First-principles data

| crystal | space group | case | functional | remark | result | measured |
|---|---|---|---|---|---|---|
| CSi5N8 | I-4 | - | LDA | doubtful | hole eff. mass (directional harmonic avg.) 1.429 m_0 | - |
| OZn | - | ultrathin sheet, +0.75% biaxial strain in its plane | GGA-PBEsol | - | strain energy 1.824 meV/atom; mean normal membrane stress (tension positive) 1.357 N/m | - |
| monoclinic N$_{2}$P$_{2}$Ti$_{3}$ | P2$_{1}$/m, no. 11 | - | LDA | - | V/N 14.6 Å^3/atom | - |
| tetragonal ordered MgS$_{0.5}$Se$_{0.5}$ | P$\bar{4}$m2, no. 115 | -2% biaxial strain in the (001) plane | GGA-PBE | - | ⟨σ$_{∥}$⟩ (tension positive) -1.069 GPa | - |
| cubic SnTe | - | - | rVV10 | - | V/N 33.8 Å^3/atom | volume 31.55 Å³/atom (diffraction) |
| rhombohedral AlLaO$_{3}$ | - | +0.8% biaxial strain in the (0001) plane | optB88-vdW | - | calculated smallest valence-to-conduction band gap at the same k-point 3.927 eV | unstrained AlLaO3 (rhombohedral perovskite, R-3c): band gap 5.5 eV (single crystal, 300 K, VUV optical absorption) |
| HfZrO4 | R-3m | - | GGA-PBEsol | - | V/N 10.7 Å^3/atom | - |
| tetragonal Al$_{2}$BiLaO$_{6}$ | I$\bar{4}$2m, no. 121 | - | GGA-PBEsol | - | electron effective mass m* 0.30 m_0 | - |
| SrTe$_{6}$Zr | - | ultrathin sheet, -0.75% biaxial strain in its plane | GGA-PBEsol | doubtful | work function φ 4.31 eV | - |
| L12 Pt3Ni | Pm-3m | - | LDA | doubtful | spin polarisation near the Fermi level -31.92 % | - |
| ZrO2 | P42/nmc | -1.6% uniaxial strain along [100] | GGA-PBEsol | - | V/N 11.0 Å^3/atom | unstrained ZrO2 (P42/nmc): volume 11.16 Å³/atom (diffraction) |
| tetragonal CaMnSi | P4/nmm, no. 129 | +1.5% uniaxial strain along [001], other dimensions held | r²SCAN | - | calculated E$_{g}$ 0.00 eV | - |